{"formula": "Sr3Ga2P4", "sg": "C2/c", "case": "neutral V_Ga, Ga-rich", "xc": "r²SCAN", "formation energy E_f [eV]": 3.20}
{"formula": "CdSnSbAs", "sg": "Cc", "xc": "r²SCAN", "ρ [g/cm3]": 5.63, "energy relative to competing phases [meV atom⁻¹]": 11, "cohesive energy [eV atom⁻¹]": 2.57, "Fermi-level density of states [per eV per atom]": 0.00}
{"formula": "MnSn(PO4)2", "sg": "P2_1/m", "xc": "HSE06", "E_f [eV atom⁻¹]": -2.14}
{"formula": "Ga4V2O9", "sg": "P-3c1", "xc": "HSE06", "maximum local magnetic moment [μ_B]": 1.53, "saturation magnetisation μ_0M_s [T]": 0.00, "magnetic energy difference ΔE = E_other − E_FM (lowest-energy other order) [meV per magnetic atom]": -3}
{"formula": "ordered Ba0.875Ca0.125Ta4O11", "sg": "P312", "xc": "r²SCAN", "magnetic moment [μB/atom]": 0.00}
{"formula": "Sb2Si3O9", "sg": "P6_3/m", "xc": "HSE06", "calculated minimum direct band gap [eV]": 5.76}
{"formula": "chalcopyrite GaAlAs2", "sg": "I-42d", "xc": "r²SCAN", "atomic volume [Å^3/atom]": 22.8}
{"formula": "Na2HfCl6", "sg": "R-3", "xc": "r2SCAN+rVV10", "modulus of rigidity [GPa]": 9, "Young's modulus E [GPa]": 22}
{"formula": "Zr15IrO32", "sg": "P1", "xc": "r²SCAN", "B_0 [GPa]": 214}
{"formula": "MgBeSi2P4", "sg": "I-4", "case": "Co on Si's site", "xc": "r2SCAN, against HSE06's band edges", "donor level below the CBM [eV]": 1.49, "acceptor transition level relative to the valence band maximum [eV]": 1.38, "deepest defect transition level, from the nearer of the VBM and CBM [eV]": 0.60, "defect luminescence band maximum [eV]": 1.21, "classical barrier for nonradiative carrier capture [eV]": 2.18}
{"formula": "Zr6CoAs2", "sg": "P-62m", "xc": "r2SCAN+rVV10", "magnetic moment [μB/atom]": 0.00}
{"formula": "C6O3N6(12-31) surface", "sg": "P6_3/m", "xc": "r2SCAN+rVV10", "surface energy [J/m²]": 0.13}
{"formula": "Y3Zn7Ga4", "sg": "C2/m", "case": "B_i", "xc": "r²SCAN", "remark": "with the framework broken", "B binding energy (one added atom) [eV]": -1.28}
{"formula": "Ra12CaAu7", "sg": "R-3", "xc": "r²SCAN", "ρ [g/cm3]": 6.82, "energy relative to competing phases [meV atom⁻¹]": 35, "cohesive energy [eV atom⁻¹]": 2.70, "Fermi-level density of states [per eV per atom]": 0.68}
{"formula": "LiGeSbO5", "sg": "Cc", "xc": "r2SCAN+rVV10", "atomic volume [Å^3/atom]": 11.9}
{"formula": "vysotskite (PdS)", "experiment": "formation enthalpy -75 kJ/mol", "xc": "r2SCAN+rVV10", "E_f [eV atom⁻¹]": -0.47}
{"formula": "Li2Ag5Cd5", "sg": "C2/m", "xc": "r2SCAN+rVV10", "magnetic moment [μB/atom]": 0.00}
{"formula": "α-ZnP2", "sg": "P43212", "experiment": "bulk modulus 63.6 GPa (single crystal, ultrasonic velocities)", "xc": "r²SCAN", "B_0 [GPa]": 77}
{"formula": "Hf2ZrAlN", "sg": "Cmcm", "case": "interstitial He", "xc": "r²SCAN", "remark": "in a cell of 20 atoms", "He binding energy (one added atom) [eV]": -3.01, "excess volume of the cell with one added He atom over the pristine cell [Å3]": 4.4}
{"formula": "Tl3YS3", "sg": "P2_1/m", "xc": "r2SCAN+rVV10", "ρ [g/cm3]": 6.67, "energy relative to competing phases [meV atom⁻¹]": -6, "cohesive energy [eV atom⁻¹]": 4.13}
{"formula": "Si4SeS3", "sg": "P-1", "xc": "r2SCAN+D4", "vacuum-level shift from one side of a freestanding layer to the other [eV]": 0.04}
{"formula": "Cu3MgFe2O8", "sg": "R-3m", "xc": "r2SCAN+U", "magnetic moment [μB/atom]": 0.36}
{"formula": "monoclinic Gd2O3", "sg": "C2/m", "xc": "r²SCAN", "elongation of the Wulff shape": 1.03, "flatness of the Wulff polyhedron": 1.216, "Wulff area fraction of the main facet family [%]": 25, "average surface energy γ_avg of the Wulff particle [J/m²]": 1.03, "5 nm particle formation energy [eV atom⁻¹]": -3.576, "degree of sphericity of the equilibrium crystal habit": 0.89}
{"formula": "CuRhTe4", "sg": "P2/m", "xc": "HSE06", "calculated VBM–CBM gap [eV]": 0.00}